First-principles data

Q: What does r2SCAN+U give for denningite-type MnCuTe₄O₁₀?
A: The r.m.s. amplitude of thermal vibration of Cu along the c-axis at T = 298 K is 0.071 Å, the root-mean-square displacement of copper perpendicular to the c axis at 298 K is 0.112 Å, the r.m.s. amplitude of thermal vibration of Mn along the c-axis at T = 298 K is 0.078 Å, the root-mean-square displacement of manganese perpendicular to the c axis at 298 K is 0.104 Å, the r.m.s. amplitude of thermal vibration of Te along the c-axis at T = 298 K is 0.079 Å and the root-mean-square displacement of tellurium perpendicular to the c axis at 298 K is 0.094 Å.

Task: estimate the r²SCAN result for chalcopyrite Ga₂AsP (T = 300 K).
Answer: lattice component of thermal conductivity (κl) 41 W/mK, lattice thermal conductivity κ_pure of isotopically pure material 42 W/mK, lattice thermal conductivity at a crystallite size of 100 nm 12 W/mK, lattice heat diffusivity 24 mm²/s, CV/V 1.74 MJ/(m³ K) and mode-heat-capacity-weighted average anharmonic linewidth as a percentage of frequency 0.52
Measurements on GaP0.5As0.5 (alloy, F-43m) find a thermal conductivity of 0.14 W/(cm K) (polycrystal, 273 K, Te-, Se- or Si-doped, n = 2-4e18 cm-3).

Task: estimate the r2SCAN+U and HSE06 result for Mg5NiO6 [C2/m].
Answer: ν of the strongest IR band 406 cm⁻¹, highest infrared intensity among the vibrational modes 1670 km/mol, total integrated IR intensity 7037 km/mol and highest polar LO phonon frequency 703 cm⁻¹

Task: estimate the r2SCAN+rVV10 result for orthorhombic MgBa₂As₂ [Cmc2₁, #36] (T = 300 K).
Answer: phonon frequency at 50% of cumulative κ_lat (grain size 100 nm) 44 cm⁻¹ and phonon frequency at 90% of cumulative κ_lat (grain size 100 nm) 113 cm⁻¹

Task: estimate the r²SCAN result for chalcopyrite copper aluminium diselenide.
Answer: average total dielectric constant (electronic + ionic) 8.9, mean polar phonon frequency 41 meV and mean energy of the phonon modes ⟨Eph⟩ 23 meV
Measurements on it find a static permittivity of 8.28 (in the basal plane, polarised infrared reflectivity).

Task: estimate the r2SCAN and HSE06 result for triclinic Ba₂O₂F₆ [P1̄, #2].
Answer: highest polar LO phonon frequency 358 cm⁻¹

Task: estimate the r²SCAN result for tetragonal perovskite SnTiO₃ [P4mm, #99].
Answer: ν of the strongest IR band 284 cm⁻¹, highest infrared intensity among the vibrational modes 2538 km/mol, total integrated IR intensity 6728 km/mol and highest polar LO phonon frequency 917 cm⁻¹

Task: estimate the r²SCAN result for orthorhombic AlRh₂Ca₂ [Immm, #71].
Answer: Drude plasma frequency in the a direction 6.0 eV, ħω_p,b 4.8 eV and ωp (E ∥ c) 3.5 eV